DFT results

- As4 Cd1 Ga2 Ge1 (No. 121), temperature: 300: DFT-HSE06 lattice thermal conductivity along c at 300 K by the Boltzmann equation in HSE06 13.41 W/(m K)
- monoclinic GaAlO3 (C2/m), temperature: 300, grain: 20: DFT-HSE06 lattice thermal conductivity along c at 300 K by the Boltzmann equation in HSE06 22.86 W/(m K)
- O6 Sc1 Y3 (No. 148), temperature: 300: DFT-HSE06 lattice thermal conductivity along c at 300 K by the Boltzmann equation in HSE06 11.42 W/(m K)
- Al1 C1 N1 Si1 (No. 156), temperature: 300: DFT-HSE06 lattice thermal conductivity along c at 300 K by the Boltzmann equation in HSE06 240.40 W/(m K)
- Ga4 In1 N5 (No. 119), temperature: 300: DFT-HSE06 lattice thermal conductivity along c at 300 K by the Boltzmann equation in HSE06 59.13 W/(m K); vs experimental value: Ga4 In1 N5 (alloy, P63mc): thermal conductivity 4.7 W/(m K) (film, doped, 125 nm, along c, 295 K, time-domain thermoreflectance)
- Be3 Se4 Zn1 (No. 215), temperature: 300: DFT-HSE06 lattice thermal conductivity along c at 300 K by the Boltzmann equation in HSE06 29.30 W/(m K)
- Al2 Bi1 Mo2 O12 Sm1 (No. 4), temperature: 300: DFT-HSE06 lattice thermal conductivity along c at 300 K by the Boltzmann equation in HSE06 1.80 W/(m K)
- Al1 Cs1 Hg2 Se4 (No. 152), temperature: 300: DFT-HSE06 lattice thermal conductivity along c at 300 K by the Boltzmann equation in HSE06 0.14 W/(m K)
- In1 O6 Sn1 Ta1 (No. 102), temperature: 300: DFT-HSE06 lattice thermal conductivity along c at 300 K by the Boltzmann equation in HSE06 16.88 W/(m K)
- Al1 As2 K1 Mg1 (No. 10), temperature: 300: DFT-HSE06 lattice thermal conductivity along c at 300 K by the Boltzmann equation in HSE06 1.79 W/(m K)
- Be1 Co2 O4 (No. 227), temperature: 300: DFT-HSE06 lattice thermal conductivity along c at 300 K by the Boltzmann equation in HSE06 75.96 W/(m K)
- SrIr2O4 (P21/m), temperature: 300: DFT-HSE06 lattice thermal conductivity along c at 300 K by the Boltzmann equation in HSE06 9.08 W/(m K)
- Ga1 N1, temperature: 300, grain: 20: DFT-HSE06 lattice thermal conductivity along c at 300 K by the Boltzmann equation in HSE06 231.85 W/(m K); vs experimental value: thermal conductivity 2 W/(cm K) (single crystal, 1e+18 carriers per cm³, along c, 298 K, n-type, laser flash)
- tetragonal rutile SnO2, temperature: 300: DFT-HSE06 lattice thermal conductivity along c at 300 K by the Boltzmann equation in HSE06 61.11 W/(m K), rise in the lattice thermal conductivity in HSE06 at 300 K with one isotope of each element 5.6 %; vs experimental value: thermal conductivity 98 W/(m K) (along c, 300 K)
- PtTiO4 (Cmmm), temperature: 300: DFT-HSE06 lattice thermal conductivity along c at 300 K by the Boltzmann equation in HSE06 41.96 W/(m K)
- Cu2 Mo1 O4 (No. 2), temperature: 300: DFT-HSE06 lattice thermal conductivity along c at 300 K by the Boltzmann equation in HSE06 1.12 W/(m K)
- WMoS4 (P-6m2), temperature: 300: HSE06+D3 lattice thermal conductivity along c at 300 K by the Boltzmann equation in HSE06 4.19 W/(m K)
- Co2 Ni1 Sb3 Y1 Zr2 (No. 156), temperature: 300: DFT-HSE06 lattice thermal conductivity along c at 300 K by the Boltzmann equation in HSE06 11.61 W/(m K)
- Mo1 O5 S1 (No. 85), temperature: 300: DFT-HSE06 lattice thermal conductivity along c at 300 K by the Boltzmann equation in HSE06 3.27 W/(m K)
- Cs1 Ge1 P3 Zn2 (No. 40), temperature: 300: DFT-HSE06 lattice thermal conductivity along c at 300 K by the Boltzmann equation in HSE06 2.99 W/(m K)
- ZnCoAlO4 (P4122), temperature: 300: DFT-HSE06 lattice thermal conductivity along c at 300 K by the Boltzmann equation in HSE06 39.63 W/(m K)
- Be4 S3 Se1 (No. 121), temperature: 300: DFT-HSE06 lattice thermal conductivity along c at 300 K by the Boltzmann equation in HSE06 71.43 W/(m K)
- Ba1 Cu2 O4 (No. 12), temperature: 300: DFT-HSE06 lattice thermal conductivity along c at 300 K by the Boltzmann equation in HSE06 1.84 W/(m K)
- Al1 As4 Cu1 Si2 (No. 82), temperature: 300: DFT-HSE06 lattice thermal conductivity along c at 300 K by the Boltzmann equation in HSE06 26.78 W/(m K)
- chalcopyrite CuBS2, temperature: 300: DFT-HSE06 lattice thermal conductivity along c at 300 K by the Boltzmann equation in HSE06 11.96 W/(m K)
- Hf1 O4 Sn1 (No. 65), temperature: 300: DFT-HSE06 lattice thermal conductivity along c at 300 K by the Boltzmann equation in HSE06 47.73 W/(m K)
- KTl2La3Se6 (P-3m1), temperature: 300: DFT-HSE06 lattice thermal conductivity along c at 300 K by the Boltzmann equation in HSE06 0.51 W/(m K)
- calcite-type ScBO3 (No. 167), temperature: 300: DFT-HSE06 lattice thermal conductivity along c at 300 K by the Boltzmann equation in HSE06 17.74 W/(m K); vs experimental value: thermal conductivity 23 W/(m K) (along c, 300 K, absolute steady-state longitudinal heat flow)
- Al2 O5 Si1 (No. 141), temperature: 300: DFT-HSE06 lattice thermal conductivity along c at 300 K by the Boltzmann equation in HSE06 9.11 W/(m K); vs experimental value: Al2 O5 Si1 (sillimanite, Pnma): thermal conductivity 9.1 W/(m K) (dense, approximate)
- kyanite-type Al2GeO5, temperature: 300: DFT-HSE06 lattice thermal conductivity along c at 300 K by the Boltzmann equation in HSE06 21.87 W/(m K)
- Cu1 S3 Tm1 Zn1 (No. 160), temperature: 300: DFT-HSE06 lattice thermal conductivity along c at 300 K by the Boltzmann equation in HSE06 3.26 W/(m K)
- Cd1 Rh2 Se4 (No. 227), temperature: 300, grain: 50: DFT-HSE06 lattice thermal conductivity along c at 300 K by the Boltzmann equation in HSE06 12.50 W/(m K), share of the lattice thermal conductivity in HSE06 at 300 K that is left in grains of 50 nm 31 %